r²SCAN predicts that Ru7Al (space group Fm-3m) has an electron-phonon coupling strength λ of 0.970 and an average distance an electron travels between collisions at 300 K of 2.926 nm.
optB86b-vdW gives PtNi (space group R-3m) (+1% biaxial strain in the (11-20) plane, other dimensions held) a mean density of states in a window of roughly ±0.2 eV centred on E_F of 1.530 states/eV per atom, a Fermi velocity averaged over the Fermi surface of 3.189 10⁵ m/s, a near-E_F spin polarization of -65.60 % and a max. atomic spin moment m_s of 0.765 μ_B. Experiment gives unstrained Ni0.5Pt0.5 (alloy, Fm-3m) an ordered moment of 0.28 μB (for Ni, magnetic diffuse neutron scattering).
GGA-PBEsol gives BeZn4Se3Te2 (space group Imm2) a formation enthalpy of -0.53 eV atom⁻¹.
GGA-PBEsol predicts that Li4HfPtO6 (space group C2) has an ε_∞ (isotropic average) of 4.689 and an isotropically averaged refractive index n(λ → ∞) of 2.165.
GGA-PBEsol predicts that HgBe3Se4 (space group P-43m) has a formation enthalpy of -0.57 eV atom⁻¹.
GGA-PBEsol predicts that Mg3STe2 (space group Imm2) has a static relative permittivity of 7.9.
r²SCAN gives ordered CaSe0.8Te0.2 (space group I4/m) ((001) plane strained biaxially by -2%) an ε_⊥ (normal to the (001) plane) of 0.701 %.
DFT-LDA predicts that Zr3NbC2N2 (space group P-6m2) has a formation enthalpy of -1.39 eV atom⁻¹.
HSE predicts that Bi2Te2SeS (space group P-1) (on the lattice of Sb2Te2SeS) has a calculated energy gap of 0.00 eV.
r²SCAN predicts that Mg4Se3Te (space group Cm) (-0.5% uniaxial strain along [010]) has a first-shell Mg bond distance (max.) of 2.760 Å and a strain averaged over the two transverse directions of 0.170 %.
r2SCAN+D3(BJ) predicts that TaNbW4Mo2 (space group P-4m2) has a formation enthalpy of -0.10 eV atom⁻¹.
r2SCAN+D3(BJ)-ATM predicts that LaZrTaO6 (space group P-31c) has a formation enthalpy of -3.56 eV atom⁻¹.
optB88-vdW predicts that MgC2 (space group P42/mnm) has a frequency of the lowest Γ-point optical mode (negative values denote imaginary frequencies) of -111.5 cm-1.
HISS gives MgAlGaSnAs4 (space group I-4) (remark: without LO-TO splitting) an ω_max(Γ) of 347 cm-1.
r2SCAN+rVV10 predicts that SrPbO2 (space group Pmc2_1) has a mean atomic volume of 17.4 Å^3/atom.
GGA-PBEsol predicts that V2Mo (space group P-3m1) has a mean density of states in a window of roughly ±0.2 eV centred on E_F of 1.148 states/eV per atom, a Fermi velocity averaged over the Fermi surface of 3.422 10⁵ m/s, a polycrystalline shear modulus in the Voigt-Reuss-Hill approximation of 64.58 GPa, an aggregate Young's modulus Y (VRH) of 176.8 GPa, an elastic tensor component C11 of 306.9 GPa and an elastic tensor component C12 of 180.0 GPa.